[r2SCAN+rVV10] r-BN [No. 160], biaxial ε∥ = -1.5%, (0001) plane: atomic volume = 8.5 Å³ per atom; vs experiment: unstrained BN (F-43m): volume = 5.91 Å³/atom (diffraction)
[r2SCAN] V5Pt3 [No. 115]: atomic volume = 14.0 Å³ per atom